Q: What does r²SCAN+D3(BJ) give for monoclinic Te2As2Se (C2/m)?
A: The atomic volume is 27 Å³/atom.

Task: estimate the DFT (PBEsol) result for BaSrZn2SiGe (P3m1).
Answer: atomic volume 25 Å³/atom

Task: estimate the SG4 result for orthorhombic Au2KCsF8 (Imm2).
Answer: atomic volume 19 Å³/atom

Q: What does PET-MAD-S 1.6 (machine-learned potential) give for monoclinic TiZnF6 (C2/m)?
A: The atomic volume is 14 Å³/atom.

Task: estimate the DFT (LDA) result for tetragonal BiAuO4 (I-4).
Answer: atomic volume 15 Å³/atom

Task: estimate the SevenNet-l3i5+D3(BJ) (machine-learned potential) result for trigonal BiOF (P3m1).
Answer: atomic volume 17 Å³/atom
As measured, BiOF (P4/nmm) has a volume of 14.66 Å³/atom (diffraction).

Q: What does r²SCAN+rVV10 give for RuAlCl6 (R-3m) (-1% uniaxial strain along [0001]) (remark: not the ground state)?
A: The atomic volume is 30 Å³/atom.

Task: estimate the PET-OMat-S (machine-learned potential) result for monoclinic HgCd2SeTe2 (Cm).
Answer: atomic volume 34 Å³/atom

Task: estimate the MACE-MPA-0 (machine-learned potential) result for Ti3Pt4 (I4/mmm).
Answer: atomic volume 16 Å³/atom

Task: estimate the DFT (r2SCAN) result for trigonal Al3In3P2Sb4 (P3m1) (external pressure of 6 GPa).
Answer: atomic volume 27 Å³/atom

Q: What does HISS give for cubic AuTi3N (Pm-3m) (+3% isotropic strain within the (001) plane) (remark: doubtful)?
A: The atomic volume is 14 Å³/atom.

Task: estimate the PET-MAD-S 1.6 (machine-learned potential) result for trigonal PbLi2F6 (P-31m).
Answer: atomic volume 11 Å³/atom